Calculated properties

[LAK] Al7P5As2 (R3m, rhombohedral), point defect V_Al^0 (site 5 of 7), 56-atom simulation cell, with respect to the elemental phases (remark: doubtful: it includes the strain energy of another functional's geometry): defect formation energy = 5.43 eV
[DD-PBE0] Rb2CdNiF6 (Fm-3m, cubic) (remark: not the ground state): theoretical widest gap near the Fermi level = 7.717 eV, theoretical gap between filled and empty levels = 7.717 eV, largest spin moment on one atom = 1.829 μB
[HSE06] Zr4AlN2 (Cmcm), O substituting for N, 1 in 8: substitution energy = -1.40 eV
[r²SCAN] PbTaNbV2O11 (R3m, rhombohedral): mean electron mass = 0.94 electron masses
[r²SCAN] Fe5Ni6Ge (Immm), (001) surface, 5.2 Å film: surface energy = 2.54 J/m²
[PBEsol] YZnGa3 (I4mm, tetragonal), (100) slab, 10.4 Å thick film: surface energy = 0.88 J/m²
[PBEsol] CuAlSSe (Cc, monoclinic), (010) slab, 15.3 Å thick film: ionization potential = 5.41 eV
[r²SCAN] SrCuGaSi2 (I-4m2, tetragonal), (100) slab, 8.5 Å thick film: mean distance to the nearest neighbour = 2.585 Å, distance between the film's outermost nuclei = 6.832 Å, shortest distance between two atoms = 2.411 Å
[r²SCAN] LiAg3Ru2O6 (C2/m, monoclinic), (010) slab, 13.3 Å thick film: net moment = 0.26 μB per atom
[PBEsol] ScPtSn, (10-10) film, about 8 Å thick: density of states within about 0.2 eV of the Fermi level = 0.848 states/eV per atom
[HSE03] Ti7PtC5 (R-3m), middle pair (remark: doubtful: it includes the strain energy of another functional's geometry): interaction energy of the pair (negative for attraction) = -0.568 eV
[r²SCAN] Cs2SrPb2Se4 (C2/m, monoclinic): energy of formation = -1.29 eV per atom
[PBEsol] LuCd8S9 (Cm, monoclinic), middle impurity pair: theoretical widest gap near the Fermi level = 1.355 eV, theoretical gap between filled and empty levels = 0.000 eV
[PBEsol] RuOsTe4 (P2/m, monoclinic): lowest optical phonon at the zone centre (negative if imaginary) = 97.30 cm⁻¹
[LDA] CrSCl (P3m1), sheet, 2 layers: largest spin moment on one atom = 2.713 μB, magnetocrystalline anisotropy (positive for an easy axis) = 0.026 meV/atom, magnetocrystalline anisotropy per area of the film (positive for an easy axis) = 0.256 mJ/m², orbital moment of the most magnetic element = -0.014 μB
[r²SCAN] SrReO3 (C2/m), (110) surface, 15.6 Å film: theoretical band gap = 0.88 eV
[r²SCAN+D3(BJ)-ATM] copper(I) tetraiodomercurate(II) (P-42m, tetragonal), point defect H_i^0, calculated in a cell of 28 atoms: theoretical widest gap near the Fermi level = 0.411 eV, theoretical gap between filled and empty levels = 0.411 eV [experiment: Cu2HgI4 (I-42m): band gap = 1.96 eV (film, optical measurement)]
[WC] BaAg5Zn2 (Immm, orthorhombic), (010) slab, 7.6 Å thick film: work function = 3.15 eV
[PBEsol] Fe5Al2Si (Fmmm, orthorhombic), point defect Ge_Al, sublattice concentration 1/8: density of states within about 0.4 eV of the Fermi level = 0.807 states/eV per atom, spin polarisation near the Fermi level = 1.40 %, net spin moment of the cell = 0.174 μB, largest spin moment on one atom = 2.199 μB
[PBEsol] PbSnS2 (P1, triclinic), point defect I_S (site 2 of 6), sublattice concentration 1/12: lattice constant a = 4.174 Å, lattice constant b = 7.260 Å, lattice constant c = 10.95 Å, mean distance from the doped site to its 6 nearest neighbours = 3.199 Å, change in volume per atom = 3.798 %
[r²SCAN+D3(BJ)] K7NbAs4 (Pmn2_1, orthorhombic), point defect V_K^0 (3-fold site), calculated in a cell of 24 atoms: net spin moment of the cell = 1 μB, largest spin moment on one atom = 0.177 μB
[r²SCAN+SOC] YNbN2 (P6_3/mmc, hexagonal), vanadium on the niobium site, sublattice concentration 1/8 (remark: doubtful: it includes the strain energy of another functional's geometry): substitution energy = 1.22 eV
[WC] cuprous chromite (Cmcm, orthorhombic), point defect Cd_Cu, sublattice concentration 1/8 (remark: doubtful: it includes the strain energy of another functional's geometry): substitution energy = 0.79 eV
[PET-OMat-S (machine-learned potential)] BaBiSe3 (P-1, triclinic), point defect Br_Se (5-fold site), sublattice concentration 1/18: substitution energy = -0.70 eV
[HSE06] Ti3Ru2 (P4/mmm, tetragonal): density of states within about 0.2 eV of the Fermi level = 0.388 states/eV per atom
[HISS] AlBiS2 (C2/m, monoclinic) (remark: doubtful): density of states within about 0.4 eV of the Fermi level = 0.114 states/eV per atom
[r²SCAN] Hf3Ti2VN6 (P3m1, trigonal), point defect Vac_N^0 (site 4 of 6), calculated in a cell of 48 atoms (remark: doubtful: the cells may be in different spin or electronic states, so their differences needn't come from the stated change): density of states within about 0.4 eV of the Fermi level = 0.432 states/eV per atom, net spin moment of the cell = 6.963 μB
[rev-vdW-DF2] tetraberyllium boride (P4/nmm, tetragonal), (100) slab, 8.3 Å thick film: density of states within about 0.2 eV of the Fermi level = 0.180 states/eV per atom
[HSE06] Al2SbBi (I-42d, tetragonal), (110) slab, 17.7 Å thick film: ionization potential = 4.91 eV
[r²SCAN] Ga6N5P (R3, rhombohedral), point defect P_Ga^0 (site 4 of 4), 24-atom simulation cell, with respect to the elemental phases: defect formation energy = 3.90 eV
[SevenNet-l3i5 (machine-learned potential)] ZrRuIrAl (F-43m), neutral Zr-on-Ru antisite, 32-atom cell, from the pure elements: defect formation energy = 1.60 eV
[HSE06+D3(BJ)] YBiO2I2 (P4mm, tetragonal), point defect Bi_i^0, calculated in a cell of 24 atoms: theoretical gap between filled and empty levels = 0.000 eV